When Mo₂Ti (I4/mmm) is calculated with DFT-PBEsol, the bulk modulus is 210 GPa.

We ran DFT-PBEsol on C₃NbTaTi (I4mm) and found that its bulk modulus is 312 GPa.

When AlAs₃In₂ (Imm2) is calculated with DFT-PBEsol, the bulk modulus is 61 GPa.

We ran DFT-PBEsol on CdS₄Zn₃ (P-43m) and found that its bulk modulus is 75 GPa.

Experiment gives SrSi2 (SrSi2 type, P4332) a bulk modulus of 50.3 GPa. We ran DFT-PBEsol on strontium disilicide (SrSi₂) (R-3m) and found that its bulk modulus is 60 GPa.

We ran PET-OMAD-S (machine-learned potential) on TaNb2B6 (R-3m) and found that its bulk modulus is 258 GPa.

Experimentally, RbCl (Fm-3m) at ambient pressure has a bulk modulus of 15.6 GPa (ultrasonic). We ran PET-OMAD-S (machine-learned potential) on rock-salt rubidium chloride (Fm-3m) (at 2 GPa) and found that its bulk modulus is 26 GPa.

We ran DFT-PBEsol on Li4MgZn3As4 (P-43m) and found that its bulk modulus is 57 GPa.

In experiments on MgSe (Fm-3m), the bulk modulus is 62.8 GPa (powder, energy-dispersive X-ray diffraction under pressure). When rock-salt magnesium selenide (Fm-3m) (+5.4% shear strain between [110] and [001]) is calculated with DFT-PBEsol, the bulk modulus is 65 GPa.

When A15 GeMo₃ is calculated with DFT-PBEsol, the bulk modulus is 259 GPa.

We ran DFT-PBEsol on MgO₂Zn (P3m1) (+2% biaxial strain in the (0001) plane) and found that its bulk modulus is 118 GPa.

Experimentally, TiAl3 (tI8, I4/mmm) has a bulk modulus of 105.6 GPa (polycrystal, average of single-crystal constants). When L12 titanium trialuminide is calculated with DFT-PBEsol, the bulk modulus is 112 GPa.